1. vanadium sulfide (V3S4) [P1, no. 1]: r²SCAN ΔE_f -1.22 eV per atom
2. Ba3SbN [Cmcm, no. 63]: r²SCAN ΔE_f -0.91 eV per atom
3. Ni24Ir5 [I-43m]: r²SCAN maximum atomic magnetic moment μ_max 0.90 Bohr magnetons, volume magnetization μ_0M 0.83 T, unsigned degree of spin polarisation at E_F 66 %, energy of the lowest non-ferromagnetic order relative to the ferromagnetic state 42 meV per magnetic atom
4. bismuth molybdenum oxide (Bi14Mo5O36) [C2, no. 5]: r²SCAN net magnetic moment μ 0.00 μ_B/atom
5. Co4Sc3Cr2V3O16 [P2, no. 3]: r²SCAN bulk modulus B 180 GPa
6. intermetallic Co3NiGa2 [P4/mmm, no. 123]: r²SCAN ΔE_f -0.16 eV per atom
7. B2SO6 [Ibam, no. 72], (010) surface plane: r2SCAN+rVV10 surface energy 0.39 J/m2
8. magnesium chromium oxide (MgCrO4) [C2/m, no. 12]: r²SCAN calculated E_gap 2.64 eV
9. SiTeS [P21/c, no. 14]: r2SCAN+rVV10 ΔE_f -0.40 eV per atom
10. SiC [I-43d, no. 220]: r²SCAN electron density-of-states effective mass 0.39 m0, valence-band DOS effective mass 1.80 m0, minimum CB to CB+1 separation ΔE_min around the CBM 3.96 eV, minimum directional electron effective mass 0.40 m0, maximum directional electron effective mass 0.40 m0, magnitude of the exchange splitting of the conduction band edge 0.00 eV [expt.: SiC (phase not stated): electron mass = 0.6 m_e (mean value)]
11. HgCdGeS4 [I-4, no. 82], (001) surface plane: HSE06, as a correction to r2SCAN+rVV10 HSE06 ionization potential of the most stable surface 6.44 eV, EA (HSE06) 3.97 eV
12. Al4SiC4 [P63mc, no. 186]: r²SCAN bulk modulus B 163 GPa [expt.: bulk modulus = 182 GPa (powder, 295 K, energy-dispersive synchrotron X-ray diffraction to 6 GPa)]
13. intermetallic Ti2Mo2Ru [I4/mmm, no. 139]: r²SCAN density 8.52 g/cm^3, energy relative to competing phases -28 meV per atom, E_coh per atom 5.84 eV per atom, density of states at the Fermi level 0.44 per eV per atom
14. alpha-MoSi2, elements: metals: r²SCAN lowest antisite pair formation energy 6.02 eV
15. GeTe3 [Pmm2, no. 25]: r2SCAN+rVV10 ΔE_f 0.06 eV per atom
16. cerium bismuth oxide (Ce4Bi2O) [I4/mmm, no. 139]: r2SCAN+rVV10 volume 28.4 Å³/atom
17. manganese iron boride (Mn40Fe15B) [P1, no. 1]: r²SCAN bulk modulus B 83 GPa
18. β-AgGaO2: HSE net magnetic moment μ 0.00 μ_B/atom
19. RaAg2SnS4 [P3121]: r²SCAN (remark: another defect is cheaper) lowest antisite pair formation energy 2.47 eV
20. calcium cadmium oxide (Ca3CdO4) [P4/nmm, no. 129]: r2SCAN+rVV10 density 4.58 g/cm^3, energy relative to competing phases 9 meV per atom, E_coh per atom 5.21 eV per atom
21. In7GeCAs7S32 [P1, no. 1], (010) surface plane: r²SCAN surface energy 0.30 J/m2
22. YTeBr [Pnma, no. 62]: r2SCAN+rVV10 volume 31.5 Å³/atom
23. Ba2Sr4AlSiO9F [I-4]: HSE calculated E_gap 6.26 eV
24. lutetium yttrium oxide (Lu3YO6) [Ia-3, no. 206]: an estimate of Ce³⁺'s light (r2SCAN+U ΔSCF and a learned potential's force constants, scaled to measurement) estimated Ce³⁺ 5d→4f emission energy 2.03 eV